Within DFT (PBEsol), the Ni-In-Al-Ga compound Ni12In2AlGa [I4/mmm, #139] (-2.4% (001) biaxial strain) is found to have an average volume per atom of 11.5 A^3/atom. the rubidium aluminum fluoride Rb2AlF6 [P-3m1, #164] (under 15 GPa) was studied in PET-MAD-S 1.6 (machine-learned potential), where its average volume per atom equals 12.0 A^3/atom. Within DFT (r2SCAN), Li2PbGeSe4 [I-42m, #121] is found to have an average volume per atom of 24.0 A^3/atom. Within r²SCAN+rVV10, In2Al6Sb5As3 [P3m1, #156] (-1.5% (0001) biaxial strain) is found to have an average volume per atom of 27.5 A^3/atom. Within HISS, the Ta-Nb-W-Mo compound TaNbWMo [F-43m, #216] is found to have an average volume per atom of 16.5 A^3/atom. Within DFT (PBEsol), TiMo4 [C2/m] (+1% biaxial strain in the (010) plane) is found to have an average volume per atom of 15.5 A^3/atom. Within MACE-MPA-0 (machine-learned potential), Ga2B4AsSb5 [Pmm2, #25] is found to have an average volume per atom of 20.7 A^3/atom. Within MACE-MPA-0 (machine-learned potential), Al3BP4 [Amm2] is found to have an average volume per atom of 18.6 A^3/atom. Within DFT (PBEsol), Co7Sn [Fm-3m] is found to have an average volume per atom of 11.4 A^3/atom. Within DFT (PBEsol), TiRu2RhAl2 [P4mm] is found to have an average volume per atom of 13.5 A^3/atom. NbWGe2Si2 [C2/m, #12] (+1.6% (001) biaxial strain) was studied in DFT (PBEsol), where its average volume per atom equals 15.0 A^3/atom. the Sc-Cu-Au-In compound Sc2Cu11AuIn2 [I4/mmm, #139] was studied in PET-OMat-S (machine-learned potential), where its average volume per atom equals 14.7 A^3/atom. CI5NS2 [P-1] was studied in PET-MAD-S 1.6+D3(BJ) (machine-learned potential) (remark: doubtful: it relaxed to a cell whose proportions differ from the given one's by over 8%), where its average volume per atom equals 37.6 A^3/atom. Mg2Zn3SSe4 [R3m, #160] (-3% (10-10) biaxial strain) was studied in DFT (PBEsol), where its average volume per atom equals 22.4 A^3/atom. Within MACE-MPA-0 (machine-learned potential), MnCo3Pd [Imm2] is found to have an average volume per atom of 12.3 A^3/atom. Within DFT (PBEsol), the sodium scandium tantalum oxide NaScTa2O6 [Fm-3m, #225] is found to have an average volume per atom of 12.3 A^3/atom. the Mn-Ni-Sn compound MnNiSn [P63/mmc, #194] was studied in DFT (PBEsol), where its average volume per atom equals 14.4 A^3/atom. MnAl6 [Cmcm] (-2.25% uniaxial strain along [001]) was studied in hybrid DFT (HSE06), where its average volume per atom equals 14.8 A^3/atom. C14H10N4O4 [P-1, #2] (under 1.5 GPa) was studied in HSE06+D3, where its average volume per atom equals 9.5 A^3/atom. In experiments on C14H10N4O4 (P-1) at ambient pressure, the volume is 10.53 Å³/atom (298 K, diffraction). CZTSe [I-42m, #121] was studied in DFT (PBEsol), where its average volume per atom equals 22.7 A^3/atom. As measured, it has a volume of 22.93 Å³/atom (diffraction). Within DFT-LDA, carbon ditelluride [Pbcn, #60] is found to have an average volume per atom of 30.8 A^3/atom. the gold copper tin telluride Au2CuSnTe4 [I-42m, #121] was studied in r²SCAN+SOC, where its average volume per atom equals 30.2 A^3/atom. Within SG4, ScZrP2 [R-3m] (-1.2% uniaxial strain along [0001]) is found to have an average volume per atom of 17.8 A^3/atom. Within hybrid DFT (HSE06), the Ag-Bi compound Ag7Bi3 [C2/m, #12] is found to have an average volume per atom of 21.5 A^3/atom.